Within r2SCAN, La3Pt4Zn4 (space group Immm) (axes a < b < c) is found to have a lattice parameter along the a axis of 4.138 angstrom, a length of lattice vector b of 7.513 angstrom and a c of 14.450 angstrom. Experiment gives it a = 14.399, b = 7.481, c = 4.157 Å (single crystal, single-crystal X-ray diffraction, on the paper's own axes).
perovskite CaTiO3 with 4 Ca replaced by La and 4 Ti by Al in a supercell of 8 formula units (one SQS realization, zero-stress geometry, s.g. P1, a ≤ b ≤ c in pseudocubic notation) was studied in LDA (remark: not checked against measurements), where its unit-cell edge length a equals 3.753 angstrom, its length of lattice vector b equals 3.771 angstrom, its c equals 3.777 angstrom and its formula-unit volume equals 53.46 Å3.
the perovskite compound BaSnO3 ((001) film at +3% biaxial strain, space group Fmmm, pseudocubic axes a ≤ b) was studied in r2SCAN+rVV10 (remark: not checked against measurements; its symmetry isn't settled), where its unit-cell edge length a equals 4.245 angstrom, its length of lattice vector b equals 4.245 angstrom, its c equals 4.051 angstrom, its formula-unit volume equals 72.99 Å3 and its average cation–anion–cation bond angle between linked octahedra equals 177.9 deg.
Within PBEsol, wurtzite-type Al0.67Sc0.33N doped with beryllium on 4.17% of the cation sites and oxygen on 4.17% of the anion sites (fully relaxed, single Al30Sc16Be2N46O2 SQS) (remark: not checked against measurements) is found to have a unit-cell edge length a of 3.269 angstrom and a lattice parameter c of 4.943 angstrom.
wurtzite AlN with Sc on 41.7% of the cation sites ((0001) film at -1% biaxial strain, one quasi-random Al28Sc20N48 cell) was studied in r2SCAN (remark: not checked against measurements), where its unit-cell edge length a equals 3.274 angstrom and its lattice parameter c equals 5.080 angstrom.
Within RPBE, C15 Al2Sc is found to have a lattice parameter along the a axis of 7.648 angstrom. When it is measured, a = 7.58 Å (powder XRD).
rutile-structured TiO2 with 1 lanthanum substituted for titanium and 1 interstitially incorporated lithium per 8 formula units (lowest-energy configuration found, relaxed to zero stress, space group P1, parent rutile axes with a ≤ b) was studied in PBEsol (remark: not checked against measurements; the rutile cell is partly reconstructed), where its unit-cell edge length a equals 4.946 angstrom, its length of lattice vector b equals 5.021 angstrom, its c equals 3.006 angstrom, its formula-unit volume equals 36.79 Å3 and its max. cell-angle deviation from 90° equals 9.7 deg.
Within r2SCAN+rVV10, zinc blende GaN with Mg on 12.5% of the cation sites and Zr on 12.5% of the cation sites (stress-free, one quasi-random Ga36Mg6Zr6N48 cell) (remark: not checked against measurements) is found to have a unit-cell edge length a of 4.577 angstrom.
Within r2SCAN+rVV10, an anatase cell of 12 TiO2 units in which magnesium replaces 1 of the titanium atoms and 1 oxygen atom is missing (most stable of the configurations tested, unstressed, P1 space group, axes in the ideal anatase setting with a ≤ b) (remark: not checked against measurements) is found to have a unit-cell edge length a of 3.740 angstrom, a length of lattice vector b of 3.820 angstrom, a c of 9.741 angstrom, a formula-unit volume of 34.80 Å3 and a max. cell-angle deviation from 90° of 0.4 deg.
beryllium-doped TiO2 anatase with interstitial hydrogen (1 Be in place of Ti and 2 H_int in 16 formula units) (most stable of the configurations tested, unstressed, P1 space group, axes in the ideal anatase setting with a ≤ b) was studied in r2SCAN+rVV10 (remark: not checked against measurements), where its unit-cell edge length a equals 3.771 angstrom, its length of lattice vector b equals 3.786 angstrom, its c equals 9.532 angstrom, its formula-unit volume equals 34.01 Å3 and its max. cell-angle deviation from 90° equals 0.5 deg.
Within r2SCAN, B1-phase ZnO with Ca occupying 33.3% of cation sites (fully relaxed, single Zn32Ca16O48 SQS) (remark: not checked against measurements) is found to have a unit-cell edge length a of 4.459 angstrom.
Within r2SCAN+rVV10, the perovskite compound SrTiO3 ((111) film clamped to the lattice of SrRuO3, space group Cc, pseudocubic axes a ≤ b ≤ c) (remark: not checked against measurements) is found to have a unit-cell edge length a of 3.903 angstrom, a length of lattice vector b of 3.903 angstrom, a c of 3.903 angstrom, a formula-unit volume of 59.44 Å3, an average cation–anion–cation bond angle between linked octahedra of 172.7 deg and a max. cell-angle deviation from 90° of 0.2 deg.
polar orthorhombic (Pca21) HfO2 with Si on 6.25% of the cation sites and uncompensated vacancies on 3.12% of the O sites (stress-free, one quasi-random Hf30Si2O62 cell) was studied in r2SCAN (remark: not checked against measurements), where its unit-cell edge length a equals 5.252 angstrom, its unit-cell dimension along the b axis equals 4.993 angstrom and its lattice parameter c equals 4.999 angstrom.
Within LDA, wurtzite AlN containing 41.7 at.% indium relative to total cations (fully relaxed, single Al28In20N48 SQS) (remark: not checked against measurements) is found to have a unit-cell edge length a of 3.253 angstrom and a lattice parameter c of 5.257 angstrom.
Within LDA, Mg-doped wurtzite AlN with 12.5% cation substitution and compensating N vacancies on 4.17% of N sites (fully relaxed, single Al42Mg6N46 SQS) (remark: not checked against measurements) is found to have a unit-cell edge length a of 3.131 angstrom and a lattice parameter c of 4.972 angstrom.
half-Heusler MgNiBi was studied in PBEsol, where its lattice parameter along the a axis equals 6.180 angstrom. When MgNiBi (F-43m) is measured, a = 6.15 Å (C1).